{"compound": "alpha-ZrSi", "space_group": "Pnma, orthorhombic", "method": "PBE", "a-axis lattice constant [angstrom]": 7.018, "b-axis length [angstrom]": 3.804, "unit cell dimension c [angstrom]": 5.322, "density [g/cc]": 5.577, "mean NN distance [angstrom]": 2.610, "minimum first-shell coordination distance d_min of Si [angstrom]": 2.477, "experiment": "a = 6.968, b = 3.778, c = 5.291 Å (diffraction, on the paper's own axes), density 5.66 g/cm³ (FeB type)"}
{"compound": "Ba2FeNbO6", "space_group": "P4/mmm, tetragonal", "method": "PBE", "magnetic moment per atom [μB/atom]": 0.42}
{"compound": "FeI2", "system": "2D form", "method": "HSE03", "remark": "doubtful: the run may have ended in a false, metastable or unconverged electronic or spin state", "theoretical E_gap [eV]": 0.00}
{"compound": "K2GdNb5O15", "space_group": "Cmmm, orthorhombic", "method": "PBE+U", "a-axis lattice constant [angstrom]": 10.50, "b-axis length [angstrom]": 15.51, "unit cell dimension c [angstrom]": 3.982}
{"compound": "ordered SnS0.5Se0.5", "space_group": "R-3m, rhombohedral", "method": "PET-OMat-S (machine-learned potential)", "B0 [GPa]": 51}
{"compound": "BeZn3S3Se", "space_group": "P3m1, trigonal", "method": "PET-OMat-S (machine-learned potential)", "elastic stiffness c44 [GPa]": 30.91}
{"compound": "SiC", "space_group": "R3m, rhombohedral", "method": "GFN1-xTB (tight binding)", "DOS within ~0.2 eV of EF [states/eV per atom]": 0.227}
{"compound": "MgZn2Te3", "space_group": "P3m1, trigonal", "method": "PBE", "density [g/cc]": 4.802, "mean NN distance [angstrom]": 2.702, "a-axis lattice constant [angstrom]": 4.423, "unit cell dimension c [angstrom]": 21.96, "average nearest-neighbor distance at the 4-coordinate Te site [angstrom]": 2.722}
{"compound": "NaCl-type CdS", "method": "PBEsol", "density [g/cc]": 6.064, "mean NN distance [angstrom]": 2.704, "a-axis lattice constant [angstrom]": 5.409, "average nearest-neighbor distance at the 6-coordinate Cd site [angstrom]": 2.704, "experiment": "a = 5.464 Å (powder); CdS (P63mc): density 4.9 g/cm³"}
{"compound": "HfGeSi4N8", "space_group": "Pm, monoclinic", "system": "-1.2% biaxial strain parallel to (001)", "method": "PBEsol", "largest Hf–ligand distance in the first coordination shell [angstrom]": 2.022, "out-of-plane strain ε⊥ for the (001) orientation [%]": 0.789}
{"compound": "SnO2", "system": "2D form", "method": "LDA", "ionization energy [eV]": 8.66}
{"compound": "ZnHgSeTe", "space_group": "Pmm2, orthorhombic", "method": "LDA", "remark": "doubtful", "modulus of rigidity (Hill average) [GPa]": 19.59, "Young's modulus E in the Hill approximation [GPa]": 52.64, "νH": 0.344, "polycrystalline longitudinal sound velocity [km s⁻¹]": 3.402, "vt (polycrystal) [km s⁻¹]": 1.659, "elastic Debye temperature θD [K]": 183.7}
{"compound": "YF", "system": "2D form", "method": "WC", "DOS within ~0.2 eV of EF [states/eV per atom]": 1.752}
{"compound": "Li2TaNbO6", "space_group": "C2, monoclinic", "system": "+2% uniaxial deformation along [001]", "method": "PBE0@PBE", "theoretical E_gap [eV]": 6.57}
{"compound": "Cd5Se4Te", "space_group": "I-4m2", "method": "Stillinger-Weber (force field)", "B0 [GPa]": 50}
{"compound": "marcasite-type OsSb2", "system": "-1% uniaxial deformation along [100]", "method": "r2SCAN", "theoretical minimum direct energy gap [eV]": 0.949}
{"compound": "Sc3AlN4", "space_group": "R-3m", "method": "PBEsol", "mean atomic volume [Å³/atom]": 10.4}
{"compound": "CdGeNBi", "space_group": "P3m1", "system": "at 2 GPa", "method": "PBE", "DOS within ~0.2 eV of EF [states/eV per atom]": 0.171}
{"compound": "ordered InAs0.5Sb0.5", "space_group": "C222, orthorhombic", "system": "-1.5% uniaxial deformation along [100]", "method": "PBE", "DOS within ~0.2 eV of EF [states/eV per atom]": 0.419, "strain energy per atom [meV per atom]": 1.226, "uniaxial normal stress (compression negative) [GPa]": -0.847}
{"compound": "ordered Mg0.5Zn0.5O", "space_group": "R3m, rhombohedral", "method": "LDA", "electron effective mass [m₀]": 0.25}
{"compound": "CuO", "space_group": "P42/mmc", "system": "at 8 GPa", "method": "PBE", "relative volume change [%]": -4.881}
{"compound": "K2TeO3", "space_group": "P-3, trigonal", "system": "-3% biaxial strain parallel to (0001)", "method": "PBEsol", "a-axis lattice constant [angstrom]": 6.095, "unit cell dimension c [angstrom]": 7.109, "density [g/cc]": 3.685, "mean NN distance [angstrom]": 2.140, "minimum first-shell coordination distance d_min of O [angstrom]": 1.872, "largest O–ligand distance in the first coordination shell [angstrom]": 1.872, "experiment": "unstrained K2TeO3 (P-3): a = 6.279, c = 7.069 Å (diffraction)"}
{"compound": "ordered Si0.5Ge0.25Sn0.25", "space_group": "P-4m2, tetragonal", "system": "+1.2% biaxial strain parallel to (001)", "method": "LDA", "out-of-plane strain ε⊥ for the (001) orientation [%]": -1.000}
{"compound": "HfCl4", "space_group": "P2/c, monoclinic", "method": "HSE06@PBE", "theoretical E_gap [eV]": 5.45}
{"compound": "ordered Zr0.5Hf0.5O2", "space_group": "P21, monoclinic", "method": "PBEsol", "theoretical minimum direct energy gap [eV]": 3.772}
{"compound": "Ti7CoSi8", "space_group": "Pm, monoclinic", "method": "MACE-MPA-0 (machine-learned potential)", "formation energy from the elements [eV per atom]": -0.67}
{"compound": "L12 TiZn3", "system": "cell parameters taken from VZn3", "method": "PBEsol", "theoretical E_gap [eV]": 0.00}
{"compound": "TiNbN2", "space_group": "P4/mmm, tetragonal", "system": "+1.6% uniaxial deformation along [001]", "method": "SCAN", "remark": "doubtful: the k-mesh, or the interpolation on it, may be too coarse", "DOS within ~0.2 eV of EF [states/eV per atom]": 0.468, "average electron speed at the Fermi level [10⁵ m/s]": 7.591}
{"compound": "H12CuSnN2O6", "space_group": "P-1, triclinic", "system": "+1.5% biaxial strain parallel to (100)", "method": "PBEsol+D3", "magnetic moment per atom [μB/atom]": 0.05}
{"compound": "Tc2Al", "space_group": "I4/mmm, tetragonal", "system": "ε = -2.25% along [001], all other strain components zero", "method": "r2SCAN", "remark": "without LO-TO splitting", "highest-frequency Γ mode without LO–TO splitting [1/cm]": 366}
{"compound": "ordered In0.5Ga0.5Se", "space_group": "R3m, rhombohedral", "system": "+3.6% uniaxial deformation along [11-20]", "method": "LDA", "strain energy per atom [meV per atom]": 6.916, "uniaxial normal stress (compression negative) [GPa]": 2.296}
{"compound": "Pb2TiSnO6", "space_group": "Pmm2, orthorhombic", "method": "PBEsol", "remark": "doubtful: it includes the strain energy of another functional's geometry", "formation energy from the elements [eV per atom]": -1.89}